r²SCAN+U run on Li2CoTi4O4(PO4)4 (space group P1) finished: ΔH_f = -2.80 eV/atom
r2SCAN run on orthorhombic-I HfO2 finished: ΔH_f = -3.79 eV/atom; vs observed: HfO2 (monoclinic, P21/c): formation enthalpy = -1144.7 kJ/mol (298 K)
r2SCAN run on Zr2HgN (space group P63/mmc) finished: ΔH_f = -1.15 eV/atom
r²SCAN+rVV10 run on AlSb (space group F-43m) finished: ΔH_f = -0.23 eV/atom; vs observed: formation enthalpy = -50.4 kJ/mol
r2SCAN run on Li2PtO3 (space group Fddd), spin-restricted finished: ΔH_f = -1.50 eV/atom
LDA run on WMo3 (space group Fm-3m) finished: ΔH_f = -0.01 eV/atom
HSE06 run on ordered CuIn0.5Ga0.5Se2 (space group I-4) finished: ΔH_f = -0.61 eV/atom
r2SCAN run on KBa3Pt8 (space group R3m) finished: ΔH_f = -0.76 eV/atom
HSE06 run on CaTi(BO3)2 (space group R-3) finished: ΔH_f = -2.93 eV/atom
r2SCAN run on HfNbB3 (space group Cmcm) finished: ΔH_f = -0.98 eV/atom
r2SCAN run on KBiO2 (space group C2/c) finished: ΔH_f = -1.50 eV/atom
r²SCAN+rVV10 run on xenotime-type DyAsO4 finished: ΔH_f = -2.70 eV/atom
r2SCAN run on CsGaS2-mC16 (space group C2/c) finished: ΔH_f = -1.25 eV/atom
revTPSS run on Ba5Zn6 (space group Cmmm) finished: ΔH_f = -0.07 eV/atom
r²SCAN+rVV10 run on YInTe2 (space group R3m) finished: ΔH_f = -1.12 eV/atom
r2SCAN run on YGaO3 (space group R-3) finished: ΔH_f = -2.87 eV/atom
r²SCANh run on Lu12NbSb3O28 (space group C2/m) finished: ΔH_f = -3.32 eV/atom
r²SCANh run on 2H-LiTaS2 (space group P63/mmc) finished: ΔH_f = -1.49 eV/atom
r²SCAN+rVV10 run on AgSbS (space group Pnma) finished: ΔH_f = -0.10 eV/atom
r²SCAN+rVV10 run on PrGaO3 (space group Pnma) finished: ΔH_f = -2.98 eV/atom
HSE06 run on HgS2 (space group Pbca) finished: ΔH_f = -0.06 eV/atom
HSEsol run on Mg8Hg3SnSe12 (space group P1) finished: ΔH_f = -1.01 eV/atom
r2SCAN run on Hf2MoHg (space group Fm-3m) finished: ΔH_f = -0.04 eV/atom
r2SCAN run on AgPb4 (space group Ccce) finished: ΔH_f = 0.05 eV/atom
r²SCANh run on VBe15Si16As32 (space group I-4) finished: ΔH_f = -0.29 eV/atom
r²SCAN+D4 run on Ge2Te (space group Cmcm) finished: ΔH_f = 0.00 eV/atom
r2SCAN run on Pt5PbSi (space group P4/mmm) finished: ΔH_f = -0.42 eV/atom
r2SCAN run on GdIr2Ga2 (space group P4/nmm) finished: ΔH_f = -0.79 eV/atom
r²SCAN+rVV10 run on Nb5S4 (space group I4/m) finished: ΔH_f = -1.04 eV/atom
r²SCANh run on Co8RuGe8Te7 (space group P1) finished: ΔH_f = 0.06 eV/atom
r2SCAN run on Cu3NbSe4 (space group I-42m) finished: ΔH_f = -0.45 eV/atom
r2SCAN run on Al5C3N (space group P63/mmc) finished: ΔH_f = -0.49 eV/atom